RPBE predicts that Sn2ZnNa2S6 (Fdd2, no. 43) has an a of 13.322 Å, a unit-cell parameter b of 24.623 Å and a c of 7.621 Å. Experimentally, it has a = 12.951, b = 23.58, c = 7.285 Å (293 K, diffraction, on the paper's own axes).